Be2CrCo [#225] | PBEsol (remark: without LO-TO splitting) | highest phonon wavenumber at q = 0 (without LO–TO splitting) 562 1/cm
YScInN3 [P3m1], -1.6% biaxial strain in the (10-10) plane | PBEsol (remark: without LO-TO splitting) | highest phonon wavenumber at q = 0 (without LO–TO splitting) 602 1/cm
LuRh2InBi [I4mm] | PET-OMat-S (machine-learned potential) (remark: without LO-TO splitting) | highest phonon wavenumber at q = 0 (without LO–TO splitting) 205 1/cm
CsBiO2 [C2/c], on the lattice of RbBiO2 | PBE (remark: without LO-TO splitting) | highest phonon wavenumber at q = 0 (without LO–TO splitting) 530 1/cm
chalcopyrite CdSiAs2 | LDA (remark: without LO-TO splitting) | highest phonon wavenumber at q = 0 (without LO–TO splitting) 388 1/cm
SnGeSi6 [P-42m] | PET-OMat-S (machine-learned potential) (remark: without LO-TO splitting) | highest phonon wavenumber at q = 0 (without LO–TO splitting) 461 1/cm
CdZnSe2 [#160] | PET-OMat-S (machine-learned potential) (remark: without LO-TO splitting) | highest phonon wavenumber at q = 0 (without LO–TO splitting) 198 1/cm
Ga5P3As2 [#160], at the lattice parameters of Al5P3As2 | GFN1-xTB (tight binding) (remark: without LO-TO splitting) | highest phonon wavenumber at q = 0 (without LO–TO splitting) 376 1/cm
BN [P-6m2], +4.5% biaxial strain in the (0001) plane | GFN1-xTB (tight binding) (remark: without LO-TO splitting) | highest phonon wavenumber at q = 0 (without LO–TO splitting) 1008 1/cm; vs experimental value: unstrained BN (hexagonal, AA' stacking, P63/mmc): highest zone-centre phonon 1367 cm⁻¹ (infrared spectroscopy)
Ge3Si [P3m1] | PET-OMat-S (machine-learned potential) (remark: without LO-TO splitting) | highest phonon wavenumber at q = 0 (without LO–TO splitting) 380 1/cm
Al2Co [#164] | SevenNet-l3i5 (machine-learned potential) (remark: without LO-TO splitting) | highest phonon wavenumber at q = 0 (without LO–TO splitting) 353 1/cm
SbNiO3 [R3] | MACE-MPA-0 (machine-learned potential) (remark: without LO-TO splitting) | highest phonon wavenumber at q = 0 (without LO–TO splitting) 602 1/cm